First-principles data

Crystal  Space group  System  Method  Calculated band gap [eV]  observed
K2Te  Cmcm  -  HSE  1.93  -
AgAlGeSe₂S₂  C2, no. 5  -  r²SCAN+D3(BJ)  2.07  -
cubic BAs  F-43m  -  DD-r²SCANH  1.87  band gap 1.82 eV (cubic (zinc blende), single crystal, 300 K, UV-visible absorption)
ZrMnFeP2  F222  -  TM  0.00  -
C38-type manganese aluminum germanide  -  at a pressure of 5 GPa  LDA  0.00  MnAlGe (P4/nmm) at ambient pressure: band gap 0 eV (metallic, no gap)
scandium vanadate  P2/c, no. 13  -  HSEsol  3.27  ScVO4 (I41/amd): optical gap 3.49 eV (77 K, lowest band of the luminescence excitation spectrum)
orthorhombic SiSe2  Ibam  -  PBE0  3.27  SiSe2 (phase not stated): band gap 2.4 eV
Cd5S3Se2  I-4m2  -  DD-RSH-CAM  2.17  -